Simulation summary

crystal & symmetry & system & functional & remark & result & expt. \\
\hline
orthorhombic WSiGe & No. 59 & Zr$_\text{W}$ defect (next to 4 Ge and 6 Si), x_Zr = 12.5% & r2SCAN meta-GGA & - & electronic DOS in a window of about ±0.4 eV centered on the Fermi energy 0.221 states/eV per atom & - \\
rhombohedral ordered PbSe$_{0.5}$Te$_{0.5}$ & No. 166 & - & HSE06@PBE & - & calculated minimum vertical band gap 0.955 eV & PbSe0.5Te0.5 (alloy, Fm-3m): band gap 0.3 eV (300 K, optical gap) \\
Al2NP & R-3m & (11-20) surface, 7.8 Å film & DFT (PBEsol) & - & E$_{surf}$ 0.93 J m-2 & - \\
hexagonal W$_{2}$CSi & No. 187 & - & DFT (PBE) & doubtful: it includes the strain energy of another functional's geometry & heat of formation 0.01 eV/atom & - \\